Calculated properties

- MoSi2-type OsAl<sub>2</sub>: PBE+D3 E<sub>f</sub> -0.57 eV/atom
- tetragonal Mo5Si3 (I4/mcm): DFT-PBEsol E<sub>f</sub> -0.46 eV/atom; vs measured: formation enthalpy -285 kJ/mol (298 K)
- KIn(TeO<sub>3</sub>)<sub>2</sub> (Pnma, no. 62): DFT-HSE06 E<sub>f</sub> -1.34 eV/atom
- bytízite (Cu<sub>3</sub>SbSe<sub>3</sub>): revPBE+D3 (remark: it relaxed far from the starting structure) E<sub>f</sub> -0.06 eV/atom; vs measured: formation enthalpy -164 kJ/mol (298 K, EMF)
- CsCl-type ScAu: r²SCANh E<sub>f</sub> -0.86 eV/atom; vs measured: formation enthalpy -152 kJ/mol
- potassium lutetium tungstate (C2/c, no. 15): revPBE+D3 E<sub>f</sub> -2.47 eV/atom
- B20 PtAl: RPBE E<sub>f</sub> -1.03 eV/atom; vs measured: formation enthalpy -47.95 kcal/mol, or -1.04 eV/atom (298 K)
- YCu<sub>2</sub> (Imma, no. 74): SCAN E<sub>f</sub> -0.30 eV/atom
- zirconium triselenide (P2<sub>1</sub>/m, no. 11): DFT-r2SCAN E<sub>f</sub> -1.23 eV/atom
- alpha-nickel(II) sulfide (P6<sub>3</sub>/mmc, no. 194): DFT-r2SCAN E<sub>f</sub> -0.49 eV/atom; vs measured: formation enthalpy -92.8 kJ/mol, or -0.481 eV/atom (NiAs type, 298 K)
- layered LiCoO2 (R-3m): r²SCAN0 E<sub>f</sub> -1.88 eV/atom; vs measured: formation enthalpy -678.1 kJ/mol (powder, 298 K, high-temperature oxide melt drop solution calorimetry)
- RbBiGeS4 (P21/c): DFT (LDA) E<sub>f</sub> -0.68 eV/atom
- barium zinc fluoride (Cmc2<sub>1</sub>, no. 36): DFT-PBEsol E<sub>f</sub> -3.11 eV/atom
- K<sub>2</sub>CuNbS<sub>4</sub> (Fddd, no. 70): revPBE E<sub>f</sub> -1.06 eV/atom
- Hf3Si2 (P4/mbm): optB88-vdW E<sub>f</sub> -0.73 eV/atom
- orthorhombic Ba2SiO4 (Pnma): DFT-PBEsol E<sub>f</sub> -3.08 eV/atom; vs measured: formation enthalpy -544.8 kcal/mol
- rock salt uranium nitride: AM05 E<sub>f</sub> -1.26 eV/atom; vs measured: formation enthalpy -294.6 kJ/mol (298 K)
- K<sub>2</sub>CuIn<sub>3</sub>Se<sub>6</sub> (C2/c, no. 15): BLYP (remark: it relaxed far from the starting structure) E<sub>f</sub> -0.81 eV/atom
- HoPO4 (I41/amd): revPBE E<sub>f</sub> -2.86 eV/atom; vs measured: formation enthalpy -1972 kJ/mol (powder, 298.15 K, oxide-melt solution calorimetry)
- osmium tetroxide (C2/c, no. 15): HSE06, corrected for spin-orbit coupling E<sub>f</sub> -0.80 eV/atom; vs measured: formation enthalpy -394.1 kJ/mol (yellow, 298 K)
- Heusler Ni<sub>2</sub>TiGa (Fm-3m, no. 225): rev-vdW-DF2 E<sub>f</sub> -0.55 eV/atom; vs measured: formation enthalpy -170 kJ/mol (298 K, direct reaction calorimetry)
- L12 ThRh<sub>3</sub>: DFT-PBE E<sub>f</sub> -0.69 eV/atom; vs measured: formation enthalpy -321.7 kJ/mol (cubic, 298 K)
- double perovskite strontium aluminum niobate: PBE0 E<sub>f</sub> -3.13 eV/atom
- calomel (mercury(I) chloride): vdW-DF3-opt2 E<sub>f</sub> -0.66 eV/atom; vs measured: formation enthalpy -63.32 kcal/mol for Hg2Cl2 (298.15 K)